Computed values

Calculations on ScAuO2 (space group R-3m) with GGA-PBEsol (remark: without LO-TO splitting) yield a highest zone-center phonon of 664 cm⁻¹.

Calculations on MoSi2C3 (space group Imm2) with GGA-PBEsol (remark: without LO-TO splitting) yield a highest zone-center phonon of 771 cm⁻¹.

Calculations on TiPt2Se5Te (space group Cm) (external pressure of 6 GPa) with r2SCAN+D3(BJ) (remark: without LO-TO splitting) yield a highest zone-center phonon of 329 cm⁻¹.

Calculations on Zn2Y2Cu2As3P (space group Cm) with GGA-PBEsol (remark: without LO-TO splitting) yield a highest zone-center phonon of 296 cm⁻¹.

With HISS, we obtain for AlB2 (space group P6/mmm) (+1% axial strain along [0001] at fixed cross-section) (remark: without LO-TO splitting) a highest zone-center phonon of 1044 cm⁻¹. In the lab, unstrained AlB2 (hexagonal AlB2-type, P6/mmm) shows a highest zone-centre phonon of 980 cm⁻¹ (Raman scattering).

With PET-OMat-S (machine-learned potential), we obtain for PdPt2As2 (space group R-3m) (in the unit cell of PdPt2Sb2) (remark: without LO-TO splitting) a highest zone-center phonon of 168 cm⁻¹.

With PET-OMat-S (machine-learned potential), we obtain for Hf2N2Se (space group P63/mmc) (remark: without LO-TO splitting) a highest zone-center phonon of 641 cm⁻¹.

Calculations on V5Pd (space group Cmmm) (external pressure of 4.5 GPa) with HSE (remark: without LO-TO splitting) yield a highest zone-center phonon of 315 cm⁻¹.

Calculations on CuHg2AlTe4 (space group I-4) with PET-MAD-S 1.6 (machine-learned potential) (remark: without LO-TO splitting) yield a highest zone-center phonon of 302 cm⁻¹.

With PET-OMat-S+D3(BJ) (machine-learned potential), we obtain for CuAlCOCl4 (space group P-1) (remark: without LO-TO splitting) a highest zone-center phonon of 2123 cm⁻¹.

With r²SCAN, we obtain for MgGeP2 (space group I-42d) (shear strain of +0.75% between the [100] and [001] directions) (remark: without LO-TO splitting) a highest zone-center phonon of 389 cm⁻¹.

Calculations on Ta2WRu3 (space group Amm2) with GGA-PBEsol (remark: without LO-TO splitting) yield a highest zone-center phonon of 249 cm⁻¹.

Calculations on Ta2W3Ru4 (space group P-3m1) with GGA-PBEsol (remark: without LO-TO splitting) yield a highest zone-center phonon of 193 cm⁻¹.

With PET-OMat-S (machine-learned potential), we obtain for InTi2C (space group R3m) (in the unit cell of MgTi2C) (remark: without LO-TO splitting) a highest zone-center phonon of 631 cm⁻¹.

With HSE, we obtain for Ir2CuZn (space group P4mm) (+1.5% axial strain along [100] at fixed cross-section) (remark: without LO-TO splitting) a highest zone-center phonon of 215 cm⁻¹.

Calculations on CaPd7 (space group Fm-3m) with GFN1-xTB (tight binding) (remark: without LO-TO splitting) yield a highest zone-center phonon of 305 cm⁻¹.

With GGA-PBEsol, we obtain for W5TiAl2 (space group P-4m2) (remark: without LO-TO splitting) a highest zone-center phonon of 354 cm⁻¹.

Calculations on V2Nb2CN (space group P3m1) with r²SCAN (remark: without LO-TO splitting) yield a highest zone-center phonon of 639 cm⁻¹.

Calculations on 2H-WS2 (space group P6_3/mmc) (shear strain of +6.75% between the [0001] and [1-100] directions) with GFN1-xTB (tight binding) (remark: doubtful: it relaxed to a cell whose proportions differ from the given one's by over 8%; without LO-TO splitting) yield a highest zone-center phonon of 450 cm⁻¹. Measurements on unstrained WS2 (P63/mmc) find a highest zone-centre phonon of 438.3 cm⁻¹ (powder, 300 K, infrared reflectance).

With PET-MAD-S 1.6+D3(BJ) (machine-learned potential), we obtain for LiHfPdAl (space group F-43m) (remark: without LO-TO splitting) a highest zone-center phonon of 413 cm⁻¹.

With PET-OMat-S+D3(BJ) (machine-learned potential), we obtain for ordered Ga1.5Al0.5NP (space group Cm) (+1.5% uniaxial strain parallel to [010]) (remark: without LO-TO splitting) a highest zone-center phonon of 566 cm⁻¹.

Calculations on CdHg2In3Sb3Te3 (space group Cm) with r²SCAN (remark: without LO-TO splitting) yield a highest zone-center phonon of 181 cm⁻¹.

With AM05, we obtain for LiTiIrSn (space group F-43m) (remark: without LO-TO splitting) a highest zone-center phonon of 415 cm⁻¹.

Calculations on HgZn5S6 (space group C222) with GGA-PBEsol (remark: without LO-TO splitting) yield a highest zone-center phonon of 330 cm⁻¹.